DFT results

V2MoO8 (Cmm2, orthorhombic) was studied in GGA-PBEsol, where its mean atomic volume equals 12.9 Å³/atom. In the lab, it shows a volume of 13.18 Å³/atom (diffraction).

Ti3Te2Se (R32, rhombohedral) (lattice fixed to that of Zr3Te2Se) was studied in GGA-PBEsol, where its Hill shear modulus equals 46.75 GPa, its Young's modulus (Voigt–Reuss–Hill average) equals 108.0 GPa, its elastic modulus C11 equals 97.48 GPa, its elastic modulus C12 equals 19.39 GPa, its elastic modulus C13 equals 27.52 GPa and its elastic modulus C33 equals 132.1 GPa.

NiB2O4 (C2/c) (spins parallel) was studied in GGA-PBEsol, where its mean atomic volume equals 7.6 Å³/atom.

Within HSE12s, PuAl3 (Pm-3m, cubic) (remark: not the ground state; doubtful) is found to have a total magnetic moment per atom of 1.30 μB/atom.

SnTiSe4 (P-42c, tetragonal) (under an applied pressure of 3 GPa) was studied in PET-OMat-S (machine-learned potential), where its mean atomic volume equals 27.1 Å³/atom.

Within PBEsol+DMFT, Pt3Ni5 (P4/mmm, tetragonal) is found to have a largest local d moment surviving at long times in the paramagnet of 0.355 Bohr magnetons, a maximum instantaneous local moment of a d shell of 1.068 Bohr magnetons and an effective mass enhancement of 1.869.

Within DFT-LDA, cubic perovskite cesium trichlorostannate is found to have a mean atomic volume of 32.3 Å³/atom. In experiments on it, the volume is 33.35 Å³/atom (diffraction).

BeCo2Si (P4/mmm) was studied in vdW-DF2, where its Debye temperature from elastic wave velocities equals 588.3 K.

Within vdW-DF-C09, H6NiO3F3 (R3m, rhombohedral) is found to have a total magnetic moment per atom of 0.08 μB/atom.

Mg3Pd4Sn2 (P-3m1, trigonal) was studied in r²SCAN-L, where its mean atomic volume equals 17.3 Å³/atom.

Within r²SCAN, Sr2SnPtO6 (Fm-3m) is found to have a lowest photon energy hν with α ≥ 10 μm⁻¹ of 2.933 eV, a reflectivity at 589 nm of 17.40 %, an extinction coefficient at 589 nm of 0.096, a refractive index at a wavelength of 193 nm of 1.701 and an extinction coefficient at 193 nm of 0.908.

SrCaMg4O6 (C2/m) (+1.5% biaxial strain in the (001) plane) was studied in GGA-PBEsol, where its mean atomic volume equals 12.0 Å³/atom.

SnPtS2Se2 (Pm, monoclinic) was studied in HSE12s, where its calculated smallest direct gap equals 1.110 eV.

Within GGA-PBEsol, TaTiNb4Ge4 (P4/m, tetragonal) is found to have a mean atomic volume of 16.2 Å³/atom.

TiTe2 (P63/mmc) was studied in rev-vdW-DF2, where its E_form equals -0.60 eV/atom. In the lab, TiTe2 (P-3m1) shows a formation enthalpy of -50.9 kcal/mol.

Within PET-OMat-S (machine-learned potential), MoCr4Al (F-43m) (remark: without LO-TO splitting) is found to have a top zone-centre optical mode of 402 cm^-1.